Calculations on trigonal N4 Y3 Zr2 in P-3m1 with DFT-PBEsol yield a density of 6.28 g/cm³, an energy above competing phases of 29 meV/atom and a states at Fermi level of 0.48 per eV per atom.
Calculations on monoclinic C3 Nb1 Ti5 in C2/m with DFT-PBEsol yield a shear modulus of 115 GPa and a Young's modulus of 292 GPa.
Calculations on orthorhombic Ca3 O7 Ti2 in Cmc2₁ with HSEsol yield a computed least direct gap of 4.11 eV, a density of 3.93 g/cm³ and an energy above competing phases of 7 meV/atom. When Ca3 O7 Ti2 (Cmc21) is measured, the band gap is 3.94 eV (single crystal, 300 K, optical absorption) and the density is 3.75 g/cm³ (annealed at 1200 C).
Calculations on Pd16B3 in C2/c with DFT-r2SCAN yield a volume of 13.9 Å³ per atom.